GGA-PBEsol run on In2GaAs3 (P3m1) finished: volume = 26 Å³/atom
PET-OMat-S (machine-learned potential) run on anatase TiO2 (I41/amd), -2% biaxial strain in the (110) plane (remark: without LO-TO splitting) finished: highest zone-center phonon = 620 cm-1 [measured: unstrained TiO2 (anatase, I41/amd): highest zone-centre phonon = 639 cm⁻¹ (powder, Raman)]